Computed values

## ordered Mg0.5Zn0.5S [I-42d], +3% uniaxial strain along [110], other dimensions held
HISS results
remark: without LO-TO splitting
highest-frequency Γ mode without LO–TO splitting: 342 1/cm

## Ba2ZrSnO6 [Fm-3m]
DFT-HSE06 results
calculated bandgap: 5.94 eV
expt.: BaZr0.5Sn0.5O3 (alloy, Pm-3m): band gap 4.2 eV (UV-vis diffuse reflectance at room temperature)

## YAl2N3 [Imm2]
PET-OMat-S+D3(BJ) (machine-learned potential) results
V/N: 12.5 Å³/atom

## tetragonal barium peroxide [I4/mmm], -0.75% uniaxial strain along [110]
DFT-r2SCAN results
lowest optical phonon frequency at Γ (imaginary shown as negative): 165.1 1/cm

## BaAuZn2Ga [I4mm]
MACE-MPA-0 (machine-learned potential) results
V/N: 23.1 Å³/atom

## ordered Mg0.5Cd0.5GeAs2 [I-4], +2% uniaxial strain along [100]
PET-OMat-S (machine-learned potential) results
remark: without LO-TO splitting
highest-frequency Γ mode without LO–TO splitting: 276 1/cm

## ordered In0.6Al0.4P0.4Sb0.6 [R3m], +1.5% uniaxial strain along [1-100]
HSEsol results
E_strain: 1.699 meV/atom
σ (uniaxial, tension positive): 1.200 GPa

## IrPtSn4 [P4/mmm]
DFT-PBEsol results
K0: 120 GPa

## TiPtNiZn [I-4m2], -0.75% uniaxial strain along [100]
DFT-PBEsol results
remark: without LO-TO splitting
highest-frequency Γ mode without LO–TO splitting: 281 1/cm

## 2H-tantalum(IV) sulfide [P63/mmc], +3% uniaxial strain along [1-100]
rVV10 results
V/N: 20.1 Å³/atom
expt.: unstrained TaS2 (P63/mmc): volume 19.18 Å³/atom (diffraction)

## InGaSb2O8 [P-1]
DFT-PBEsol results
lowest optical phonon frequency at Γ (imaginary shown as negative): 98.69 1/cm

## MgO [R-3m]
DFT-PBEsol results
V/N: 9.4 Å³/atom
expt.: MgO (Fm-3m): volume 9.31 Å³/atom (296 K, diffraction)

## InSbS3 [Cmc21], +2.4% uniaxial strain along [010]
rVV10 results
lowest optical phonon frequency at Γ (imaginary shown as negative): 21.59 1/cm

## MgHgS2 [R3m], at 2 GPa
PET-OMAD-S+D3(BJ) (machine-learned potential) results
V/N: 22.4 Å³/atom

## RuPdNi2 [P4/mmm]
PET-OMat-S (machine-learned potential) results
formation energy: 0.20 eV atom⁻¹

## CsZnSbCl6 [P312]
DD-RSH-CAM results
calculated bandgap: 5.67 eV